Simulation summary

According to HSE, RbZn4As3 (P4/mmm) has a volume of 22.9 Å³ per atom. In the lab, it shows a volume of 22.52 Å³/atom (200 K, diffraction).
At the the Bethe-Salpeter equation (on r2SCAN's bands) level, barium zinc oxysulfide (Cmcm) shows an Eb^BSE (lowest singlet exciton) of 0.167 eV, an energy of the first non-dark singlet exciton relative to the lowest singlet of 0.000 meV and an exciton singlet–triplet splitting of 17.1 meV.
According to r2SCAN+rVV10, Tl2PdSe2 (Pbam) has a net magnetic moment μ of 0.00 Bohr magnetons per atom.
According to r²SCAN, HgPb3Sn2 (P-62m) has a ΔHf of 0.12 eV per atom.